Task: estimate the r²SCAN with independent particles and HSE06's gap, where absorption reaches 1 per μm result for BaAlF5 (space group P2_12_12_1) (gap: HSE06, wavelength: 589, thickness: 500).
Answer: photon energy at which absorption reaches 1 per μm 10.17 eV

Q: What does GGA-PBE give for K2ZrSe3 (space group C2/m)?
A: The energy of formation is -1.35 eV/atom.

Q: What does GGA-PBEsol give for Cs2RbIrO6 (space group Fm-3m)?
A: The volume is 18.8 Å³/atom.

Task: estimate the r²SCAN result for Ba3MnS5 (space group P6_3/m).
Answer: net moment 0.00 μB/atom

Task: estimate the r²SCAN result for Hf3Nb6Se (space group Cmcm).
Answer: net moment 0.00 μB/atom

Q: What does HSE give for Rb2ZnCrF6 (space group P4/mmm)?
A: The energy of formation is -2.76 eV/atom.

Task: estimate the r²SCAN result for AuCu3-type YIn3 (space group Pm-3m).
Answer: density 7.33 g/cm³, energy above competing phases -98 meV/atom, cohesive energy 3.36 eV/atom and states at Fermi level 0.49 per eV per atom

Q: What does r²SCAN give for Mn2Se2S (space group P-1)?
A: The energy of formation is -0.80 eV/atom.

Q: What does GGA-PBEsol give for NaRh2GaP (space group I4mm)?
A: The rise of pressure for each kelvin at fixed volume and 300 K by PBEsol is 3.35 MPa/K.

Q: What does r²SCAN give for LuBi(BO3)2 (space group R-3)?
A: The density is 6.88 g/cm³, the energy above competing phases is 11 meV/atom and the cohesive energy is 6.25 eV/atom.

Q: What does r²SCAN give for MgIn2O4 (space group Imma)?
A: The volume is 12.5 Å³/atom.

Q: What does r²SCAN give for Li2CeO3 (space group C2/m)?
A: The volume is 11.9 Å³/atom.

Q: What does r²SCAN+rVV10 give for Cs2AuCrBr6 (space group I4/mmm)?
A: The density is 5.41 g/cm³, the energy above competing phases is 98 meV/atom and the cohesive energy is 3.06 eV/atom.

Task: estimate the GGA-PBE result for RbRhO2 (space group R-3m).
Answer: bulk modulus 111 GPa

Task: estimate the r²SCAN+U result for TaMoO4 (space group P2_1/c).
Answer: largest atomic moment 1.71 μB, magnetisation 0.00 T and lead of parallel spins over the best other order -11.4 meV per magnetic atom

Task: estimate the r²SCAN+rVV10 result for NiTcCl6 (space group R-3).
Answer: energy of formation -1.03 eV/atom

Q: What does r²SCAN+rVV10 give for Cu2GaAlSe4 (space group I-4)?
A: The energy of formation is -0.65 eV/atom.

Task: estimate the r²SCAN (on a learned potential's structures, which DFT didn't relax again where its forces were small, with any size correction from that potential's own relaxations) result for Li3NbO4 (space group P-3m1) (ion: Li, by: vacancy, directions: 1).
Answer: migration barrier for Li by vacancies 0.46 eV

Q: What does GGA-PBE give for NiCoS4 (space group P2_1/c)?
A: The net moment is 0.00 μB/atom.

Q: What does a learned potential, harmonic, on a structure that the potential relaxed and DFT didn't give for Cs3Al2Cr4F21 (space group C222_1)?
A: The lowest optical phonon at Γ (negative if imaginary) by a learned potential is 37 cm⁻¹, the highest phonon at Γ without the LO shift by a learned potential is 692 cm⁻¹, the lowest phonon among the waves that double the cell (negative if imaginary) by a learned potential is -51 cm⁻¹, the most imaginary phonon (negative, or 0 if there is none) by a learned potential is -51 cm⁻¹ and the top of the phonon spectrum by a learned potential is 714 cm⁻¹.

Q: What does HSE give for K5ScS4 (space group I-4)?
A: The calculated least direct gap is 3.21 eV.

Q: What does r²SCAN+rVV10 give for Sc2BeB2C (space group Pmm2)?
A: The volume is 10.2 Å³/atom.

Q: What does r²SCAN+rVV10 give for AgBiTe2 (space group P2_12_12_1)?
A: The volume is 31.0 Å³/atom.
In experiments on AgBiTe2 (P-3m1), the volume is 29.89 Å³/atom (diffraction).

Q: What does r²SCAN+U give for PbFe2O4 (space group I-4)?
A: The largest atomic moment is 3.71 μB, the magnetisation is 0.00 T and the lead of parallel spins over the best other order is -300 meV per magnetic atom.

Task: estimate the r²SCAN result for Hf2Fe2In (space group P4/mbm).
Answer: shear modulus 60.3 GPa and Young's modulus 155 GPa

Q: What does HSE give for Cd3ZnTe2Se2 (space group Pc)?
A: The calculated band gap is 1.65 eV.

Q: What does GGA-PBE give for AlPO4 (space group Imm2)?
A: The density is 1.66 g/cm³, the energy above competing phases is 54 meV/atom and the cohesive energy is 5.81 eV/atom.
In experiments on AlPO4 (trigonal, P3121), the density is 2.556 g/cm³ (single crystal, 298 K).

Q: What does r²SCAN+U+rVV10 give for rock-salt KF?
A: The density is 2.62 g/cm³.
When it is measured, the density is 2.48 g/cm³ (cubic, 298 K).

Q: What does HSE give for Na2Tl10O5Cl2 (space group P2/m)?
A: The calculated band gap is 0.87 eV.

Q: What does r²SCAN+rVV10 give for RbOH·4H2O (space group Imm2)?
A: The net moment is 0.00 μB/atom.

Task: estimate the r²SCAN result for BaSrTaMoO6 (space group P4/nmm).
Answer: calculated least direct gap 0.32 eV

Task: estimate the r²SCAN result for La3MgBi5 (space group P63/mcm).
Answer: net moment 0.00 μB/atom